First-principles data

| Formula | Space group | Case | Theory | Remark | Result | expt. |
|---|---|---|---|---|---|---|
| HfSSe | - | neutral point defect V(Hf) (next to 1 S and 5 Se) in a sheet, 27-site supercell, all Δμ = 0 relative to the elemental phases | MACE-MPA-0 (machine-learned potential) | - | formation enthalpy 6.18 eV | - |
| rhombohedral TaTiCN | R3m, no. 160 | - | DFT-r2SCAN | - | D(E) averaged from about 0.4 eV below to about 0.4 eV above EF 0.316 states/eV per atom | - |
| orthorhombic Zn₂CdO₃ | Imm2, no. 44 | - | HSE06@PBE | - | calculated smallest valence-to-conduction band gap at the same k-point 1.729 eV | - |
| orthorhombic ordered Ge₀.₂₅Si₀.₇₅O₂ | Immm, no. 71 | - | RPBE | - | calculated largest energy gap near the Fermi level 3.729 eV; calculated E_LUMO − E_HOMO 3.729 eV | - |
| orthorhombic TaTiSi₄ (1 1 0) | F222, no. 22 | d_slab = 8.3 Å | DFT-r2SCAN | - | D(E) averaged from about 0.2 eV below to about 0.2 eV above EF 0.498 states/eV per atom | - |
| trigonal TaWS₃Se | P3m1, no. 156 | neutral point defect Se(Ta), 24-site supercell, all Δμ = 0 relative to the elemental phases | DFT-PBE | doubtful: it includes the strain energy of another functional's geometry | formation enthalpy 5.30 eV | - |
| monoclinic ordered SnS₁.₅Se₀.₅ | Pm, no. 6 | 2D sheet, 1 ML | DFT (LDA) | doubtful: it includes the strain energy of another functional's geometry | formation energy per atom -0.42 eV/atom | - |
| trigonal In₆N₅P | P3m1, no. 156 | - | PET-OMat-S (machine-learned potential) | - | formation energy per atom 0.07 eV/atom | - |
| tetragonal ordered Zr₀.₇₅Ti₀.₂₅O₂ | I4̄2m, no. 121 | neutral point defect Ti(Zr) (4-fold site), 24-site supercell | DFT-PBEsol | - | avg. 1NN radial relaxation around the defect (+ outward, − inward) -0.177 Å; largest displacement magnitude among host-lattice atoms 0.243 Å | - |
| rhombohedral ordered In₀.₄Ga₀.₆P (112̄0) | R3m, no. 160 | d_slab = 4.0 Å | DFT (LDA) | - | electron affinity χ 3.86 eV | - |
| SnGe2SeTe2 | Cm | neutral Te vacancy (site 2 of 2), 24-atom cell, from the pure elements | TPSS | doubtful: it includes the strain energy of another functional's geometry | formation enthalpy 2.18 eV | - |
| B1 indium(III) nitride | - | - | DFT-PBEsol | - | volume 12.6 A^3/atom | InN (P63mc): volume 15.39 Å³/atom (diffraction) |
| orthorhombic WTaCN | Pmm2, no. 25 | neutral point defect V(Ta), 32-site supercell | DFT-PBE | - | avg. 1NN radial relaxation around the defect (+ outward, − inward) 0.096 Å; largest displacement magnitude among host-lattice atoms 0.153 Å | - |
| millerite (nickel monosulfide) | - | (112̄0) surface plane, d_slab = 18.8 Å | DFT-PBE | - | workfunction 5.14 eV | - |
| orthorhombic SnTi₃ (0 0 1) | - | d_slab = 4.7 Å | r2SCAN+rVV10 | - | D(E) averaged from about 0.2 eV below to about 0.2 eV above EF 1.774 states/eV per atom | - |
| orthorhombic MoWGeSi₃ | Amm2, no. 38 | - | SevenNet-l3i5 (machine-learned potential) | - | volume 14.1 A^3/atom | - |